Simulation summary

Compound & Space group & Case & experiment & Functional & Remark & Result \\
\hline
monoclinic SrBiBS4 & C2/m & -2.4% biaxial strain in the (100) plane & - & r2SCAN & - & lowest optical phonon at the zone centre (negative if imaginary) 22.80 cm⁻¹; mean electronic relative permittivity 6.336; long-wavelength refractive index (mean over directions) 2.517 \\
monoclinic Cd2Ge2PAs3 & C2 & - & - & r2SCAN & - & bulk modulus 64 GPa \\
CO2 & R-3c & at 3 GPa & CO2 (alpha-CO2 (cubic), Pa-3): highest zone-centre phonon 2344 cm⁻¹ (film, 65 K, infrared transmission spectroscopy) & PET-OMAD-S+D3(BJ) (machine-learned potential) & without LO-TO splitting & highest zone-center phonon 2399 cm-1 \\
In3GaAs4 & P-4m2 & - & - & r2SCAN & - & lattice constant a 4.237 Å; lattice constant c 12.03 Å; density 5.490 g/cm³; mean distance to the nearest neighbour 2.582 Å; shortest distance from As to its first shell of neighbours 2.504 Å; longest distance from As to its first shell of neighbours 2.635 Å \\
VMo3Cu4Al4 & I4mm & - & - & r2SCAN & - & density 6.994 g/cm³; mean distance to the nearest neighbour 2.552 Å; lattice constant a 4.431 Å; lattice constant c 16.95 Å; mean distance from V to its 14 nearest neighbours 2.825 Å; mean distance from Mo to its 14 nearest neighbours 2.827 Å \\
Ta2NbIr & Fm-3m & - & - & PBEsol & - & density of states within about 0.2 eV of the Fermi level 0.435 states/eV per atom; mean Fermi velocity 3.650 10⁵ m/s \\
tetragonal CeFe2P2 & I4/mmm & - & - & PBEsol & doubtful & density of states within about 0.4 eV of the Fermi level 1.413 states/eV per atom \\
monoclinic Sn4SeS5 & Pm & - & - & r2SCAN+rVV10 & - & formation energy -0.50 eV/atom \\
monoclinic La4NiPt3Si4 & C2 & - & - & r2SCAN & - & density of states within about 0.4 eV of the Fermi level 0.637 states/eV per atom \\
tetragonal BiOI & - & - & smallest direct gap 1.94 eV (298 K, optical absorption) & DD-r2SCANH & - & theoretical smallest direct gap 2.878 eV \\
cubic Pd2InAl & Fm-3m & - & - & RPA@r2SCAN & - & formation energy -0.70 eV/atom \\
trigonal Ba3HfZr2O9 & P-3m1 & - & - & HSE06 & - & volume 14.7 Å³/atom \\
trigonal Zn2SeTe & P3m1 & - & ZnSe0.5Te0.5 (alloy, F-43m): band gap 2.12 eV & HISS+SOC & - & theoretical band gap 1.51 eV \\
monoclinic TaV2N & C2/m & - & - & LDA & - & density of states within about 0.2 eV of the Fermi level 0.630 states/eV per atom; mean Fermi velocity 3.070 10⁵ m/s \\
orthorhombic WCoPt & Imm2 & - & - & optB88-vdW & - & volume 13.9 Å³/atom \\
monoclinic KTlIn2Cl4 & P2/m & - & - & GW (G0W0@HSE06) & - & theoretical band gap 3.53 eV \\
monoclinic Co4CuAgAl4 & Pm & - & - & HISS & doubtful: the cell isn't fully relaxed & magnetic moment 0.71 μB/atom \\
orthorhombic ZrTi2GeO8 & Pmmm & - & - & r2SCAN & - & mean distance from Ti to its 6 nearest neighbours 1.971 Å \\
MoW3 & Immm & - & - & SCAN+rVV10 & - & volume 15.6 Å³/atom \\
monoclinic AlIn3Ga2As2P4 & C2 & - & - & r2SCAN & - & hole mass (harmonic mean over directions) 0.210 m_e; highest zone-centre vibration of the computed cell 407.4 cm⁻¹; energy of mixing from In2GaAsP2 and Al2GaAsP2 in the I-4m2 structure 2.624 meV/atom \\
cubic RhSn2 & Fm-3m & - & - & rev-vdW-DF2 & - & elastic constant C44 23.27 GPa; Poisson's ratio (Hill average) 0.364; longitudinal speed of sound in a polycrystal 3.898 km/s; transverse speed of sound in a polycrystal 1.802 km/s; elastic Debye temperature 213.7 K \\
hexagonal SrAuP & P-6m2 & - & - & HSE06 & - & theoretical band gap 0.00 eV \\
C15 TaV2 & Fd-3m & -3% uniaxial strain along [110] & - & PET-OMat-S (machine-learned potential) & without LO-TO splitting & highest zone-center phonon 358 cm-1 \\
LaRuSn3 & I4mm & - & - & LDA & doubtful: it includes the strain energy of another functional's geometry & formation energy -0.49 eV/atom \\